| formula | symmetry | case | method | remark | work function φ [eV] | measured |
|---|---|---|---|---|---|---|
| Sr2Ca2In2N | I41/amd | (110) surface, 5.5 Å film | r2SCAN+D3(BJ)-ATM | - | 2.8 | - |
| (100)-oriented orthorhombic MoCoNi2Si5 surface | Imm2, no. 44 | film thickness 3.8 Å | DFT (LDA) | - | 4.9 | - |
| Cs2BiF6 | Fm-3m | (111) surface, 10.7 Å film | DFT (r2SCAN) | - | 5.6 | - |
| (100)-oriented monoclinic Pd2Au3Sn2 surface | C2/m, no. 12 | film thickness 9.2 Å | DFT (r2SCAN) | - | 4.6 | - |
| ordered MgZr0.5Ti0.5 | - | thin (110)-oriented layer, thickness ≈ 8 Å, Zn substituted for the outermost Mg | DFT-PBEsol | - | 3.7 | - |
| Ta3Mo3S5NSe6 | - | 2D sheet, middle dopant–dopant configuration | r2SCAN+SOC | doubtful | 5.9 | - |
| (001)-oriented orthorhombic Ti3MoIr surface | Cmcm, no. 63 | film thickness 4.4 Å | r2SCAN+SOC | - | 4.3 | - |
| rhombohedral Zn2In2S5 | R3m, no. 160 | 2D sheet, 2 ML | r2SCAN+SOC | doubtful | 3.5 | - |
| 1T-TiTe2 | P-3m1 | sheet, 3 layers | rev-vdW-DF2 | - | 5.1 | TiTe2 (1T-CdI2 type, P-3m1): work function 5.5 eV ((001) face, very-low-energy electron diffraction) |
| (111)-oriented cubic Y6Al2N surface | Fm-3m, no. 225 | film thickness 21.9 Å | DFT (r2SCAN) | - | 3.5 | - |
| epsilon-Cu3Sn | Pmmn | (001) surface, 4.8 Å film | hybrid DFT (HSE06) | doubtful | 4.5 | - |
| VCoNi2Si5 | Imm2 | (010) surface, 5.7 Å film | DFT (r2SCAN) | - | 4.8 | - |
| MnPdGa2 | P4/mmm | (110) surface, 3.9 Å film | DFT-PBEsol | - | 4.6 | - |
| AgZnGa | - | thin (11-20)-oriented layer, thickness ≈ 9 Å, Cu substituted for the outermost Ag | DFT (r2SCAN) | - | 4.4 | - |
| La4Sc | I4/mmm | (101) surface, 10.7 Å film | r2SCAN+SOC | - | 2.9 | - |
| (10-10)-oriented trigonal VMoP2 surface | P-3m1, no. 164 | film thickness 5.4 Å | vdW-DF3-opt1 | - | 5.0 | - |
| (100)-oriented tetragonal Sr2As surface | I4/mmm, no. 139 | film thickness 7.1 Å | optB88-vdW | - | 2.7 | - |
| Ti3Al | P63/mmc | (10-11) surface, 10.1 Å film | r2SCAN+D3(BJ)-ATM | - | 4.0 | - |
| LaSb2 | P4/nmm | (100) surface, 4.5 Å film | DFT (LDA) | doubtful | 4.0 | - |
| (001)-oriented orthorhombic BaSr2Pd surface | Cmcm, no. 63 | film thickness 20.7 Å | WC | - | 2.5 | - |
| (11-20)-oriented ε-Fe2N-type W2C surface | - | film thickness 7.8 Å | DFT (r2SCAN) | - | 3.9 | W2C (phase not stated): work function 4.58 eV (thermionic emission) |
| BaRhZn2 | R3m | (11-20) surface, 6.5 Å film | SG4 | - | 2.9 | - |
| Hf3Si | - | thin (111)-oriented layer, thickness ≈ 7 Å, Nb substituted for the outermost Hf | DFT-PBEsol | - | 4.6 | - |
| ZrNb2MoN4 | P3m1 | (11-20) surface, 4.5 Å film | hybrid DFT (HSE06) | - | 3.8 | - |
| PtCu4Ga | P-3m1 | (10-10) surface, 7.2 Å film | DFT (r2SCAN) | - | 4.9 | - |
| (001)-oriented triclinic Ni8SnAs2 surface | P-1, no. 2 | film thickness 6.0 Å | DFT-PBEsol | - | 4.9 | - |
| (010)-oriented orthorhombic Mo2Si3C5 surface | Imm2, no. 44 | film thickness 22.9 Å | DFT-PBEsol | - | 5.2 | - |
| (100)-oriented tetragonal AlSnS2 surface | I4/mcm, no. 140 | film thickness 3.9 Å | DFT-PBEsol | - | 5.0 | - |
| rhombohedral MnS2 | R-3m, no. 166 | 2D sheet, 1L | rVV10 | - | 5.9 | - |
| La3IrPt2 | C2/m | (100) surface, 6.9 Å film | DFT-PBEsol | - | 3.3 | - |
| Ti3RhPt2 | - | thin (110)-oriented layer, thickness ≈ 8 Å, indexed as {110} in the underlying tetragonal cell, Ni substituted for the outermost Pt | hybrid DFT (HSE06) | - | 4.0 | - |
| La2PdAl6 | - | thin (10-10)-oriented layer, ca. 10 Å thick, in the ordered crystal's own setting | DFT-PBEsol | - | 3.1 | - |